With SevenNet-0+D3(BJ) (machine-learned potential), we obtain for InGaAlN3 [Cc] a bulk modulus of 176 GPa.

Calculations on zinc-blende CdTe (-1.2% uniaxial strain along [111]) with bond-order (force field) yield a volume of 33.9 Å³ per atom. In the lab, unstrained CdTe (F-43m) shows a volume of 34.01 Å³/atom (diffraction).